Computed values

r²SCAN run on Ba3Ag3Zn [Cmcm] finished: rigidity modulus = 10 GPa, Young's modulus = 27 GPa
r²SCAN run on cubic scandium(III) oxide [Ia-3] finished: rigidity modulus = 87 GPa, Young's modulus = 225 GPa [experimental value: shear modulus = 90.52 GPa (sonic resonance), Young's modulus = 221 GPa]
r²SCAN run on 9R-BaRuO3 [R-3m] finished: rigidity modulus = 45 GPa, Young's modulus = 120 GPa
r²SCAN run on GaTi8N4 [I4/m] finished: rigidity modulus = 74 GPa, Young's modulus = 196 GPa